Simulation summary

Ti5Ta (P-62m), +1.2% uniaxial strain along [0001] | PBEsol+SOC | V/N: 17.0 Å3/atom
Zr2Pt2S6TeSe (P1) | r²SCAN+D3(BJ) | direction-averaged hole mass mh (harmonic mean): 0.597 mₑ
cubic ordered PuSe0.25S0.75 (Pm-3m, no. 221), (001) plane strained biaxially by +2.4% | PBEsol+SOC | total magnetic moment per atom: 2.52 Bohr magnetons per atom
tetragonal Sn2GePb (I-42d, no. 122), ε_[001] = +1.5%, uniaxial | r²SCAN | unit-cell parameter a: 6.424 Å | cell parameter along the c axis: 12.98 Å | theoretical density: 6.415 g/cm³ | average nearest-neighbor distance ⟨dNN⟩: 2.738 Å | shortest Pb–neighbor distance in the first coordination shell: 2.912 Å | maximum distance from Pb to its first-shell neighbors: 2.912 Å
orthorhombic ordered Cd0.25Hg0.75S0.5Te0.25Se0.25 (Imm2, no. 44), Imm2 site ordering, fraction of unlike pairs = 100% | PET-OMAD-S (machine-learned potential) | shear sound speed (polycrystalline): 1.382 km s⁻¹ | Debye temperature ΘD from the average sound velocity: 152.5 K
zircon scandium orthovanadate, (001) plane strained biaxially by +2% | r²SCAN | total energy per atom referenced to zero strain: 7.362 meV/atom | average in-plane stress (tensile positive): 5.098 GPa
hexagonal Ta3RhFe2Al3 (P-62m, no. 189), same cell size and shape as Hf3RhFe2Al3 | r²SCAN | total magnetic moment per atom: 0.22 Bohr magnetons per atom
monoclinic ordered InGa0.5Al0.5O3 (Cm, no. 8), (010) plane strained biaxially by +0.5% | GGA-PBEsol | effective mass of electrons: 0.23 mₑ
MgSc2GeO6 (R3) | GGA-PBEsol (remark: without LO-TO splitting) | top zone-centre optical mode: 649 cm-1
Al10N8AsP (C222) | PET-MAD-S 1.6 (machine-learned potential) | Voigt–Reuss–Hill shear modulus: 86.71 GPa | Hill-averaged Young's modulus: 220.6 GPa | VRH Poisson's ratio: 0.272 | Vickers hardness predicted by an empirical model: 13.09 GPa | polycrystalline longitudinal sound velocity: 9.110 km s⁻¹ | shear sound speed (polycrystalline): 5.099 km s⁻¹
triclinic C4H8N10S8 (P-1, no. 2) | rVV10 | V/N: 13.6 Å3/atom
orthorhombic perovskite potassium metaniobate, strained +1.5% in shear between [001] and [100] | HSE (remark: doubtful: the cells may differ in a second way, such as a distortion that only some of them made, so their differences needn't come from the stated change) | computed direct band gap: 4.622 eV
ZrCu6Al (P4/mmm) | GGA-PBEsol (remark: without LO-TO splitting) | top zone-centre optical mode: 297 cm-1
monoclinic ordered PbHg0.5Zn0.5Se2 (Pm, no. 6) | r²SCAN | average nearest-neighbor distance at the 4-coordinate Hg site: 2.674 Å
tetragonal SrPbTe2 (P4/mmm, no. 123), same cell size and shape as CaPbTe2 | optB88-vdW | B0: 51 GPa
orthorhombic Pt3MoSe6Te2 (Pmm2, no. 25), same cell size and shape as W3MoSe6Te2 | r²SCAN+D3(BJ) | average nearest-neighbor distance ⟨dNN⟩: 2.561 Å | average nearest-neighbor distance at the 6-coordinate Pt site: 2.636 Å
triclinic C10H6Cl2N2S2 (P-1, no. 2), at p = 4 GPa | rVV10 | V/N: 10.5 Å3/atom [measured: C10H6Cl2N2S2 (P-1) at ambient pressure: volume 12.72 Å³/atom (153 K, diffraction)]
orthorhombic cadmium metaniobate (CdNb2O6) (Pbcn, no. 60) | r²SCAN | computed VBM–CBM gap: 4.09 eV
orthorhombic Sb2O2Se (Immm, no. 71), at p = 0.5 GPa | r²SCAN | unit-cell parameter a: 3.828 Å | unit-cell parameter b: 4.131 Å | cell parameter along the c axis: 13.03 Å | theoretical density: 5.714 g/cm³ | average nearest-neighbor distance ⟨dNN⟩: 2.370 Å | shortest Se–neighbor distance in the first coordination shell: 2.865 Å
rocksaline MgWN2, (0001) plane strained biaxially by +2% | LDA | effective mass of electrons: 0.44 mₑ
rhombohedral LaRhH6 (R-3m, no. 166) | r²SCAN | effective mass of electrons: 0.59 mₑ
ZnCdHg4S2Se4 (Cm), +4.5% biaxial strain in the (100) plane, other dimensions held | PET-MAD-S 1.6 (machine-learned potential) | total energy per atom referenced to zero strain: 36.41 meV/atom | average in-plane stress (tensile positive): 4.328 GPa
trigonal Mg3S2Te (P-3m1, no. 164), ε_[11-20] = -2%, uniaxial | r²SCAN | V/N: 20.1 Å3/atom
Cu3Co4Ru (Cm) | r²SCAN | total magnetic moment per atom: 0.97 Bohr magnetons per atom
trigonal FePtSe (P-3m1, no. 164), same cell size and shape as FeNiSe | r²SCAN+D3(BJ) | R(589 nm): 56.22 % | n(589 nm): 2.533 | optical extinction coefficient at a wavelength of 589 nm: 3.265 | n(193 nm): 1.984 | optical extinction coefficient at a wavelength of 193 nm: 1.998
trigonal ordered Cd0.5Mg0.5S0.25Se0.75 (P3m1, no. 156) | GGA-PBEsol | computed VBM–CBM gap: 1.22 eV
monoclinic Cu2ZnGa2S5 (Cm, no. 8) | r²SCAN (remark: doubtful: it includes the strain energy of another functional's geometry) | formation energy: -0.76 eV per atom
monoclinic HfVSe2Te2 (Cm, no. 8) | rVV10 | formation energy: -0.70 eV per atom
TaCo (Pm-3m), -1% biaxial strain in the (001) plane | GGA-PBEsol (remark: not the ground state) | theoretical density: 14.25 g/cm³ | average nearest-neighbor distance ⟨dNN⟩: 2.629 Å | shortest Ta–neighbor distance in the first coordination shell: 2.629 Å | maximum distance from Ta to its first-shell neighbors: 2.629 Å | ε⊥ (normal to the (001) plane): 1.762 %
CaFe5 (P6/mmm) | GGA-PBEsol | total magnetic moment per atom: 1.57 Bohr magnetons per atom
orthorhombic Sc3CuO (Cmcm, no. 63), at p = 4.5 GPa | MACE-MPA-0 (machine-learned potential) | V/N: 15.5 Å3/atom
monoclinic HfSbTe4 (C2/m, no. 12) | RPA@r²SCAN | formation energy: -0.46 eV per atom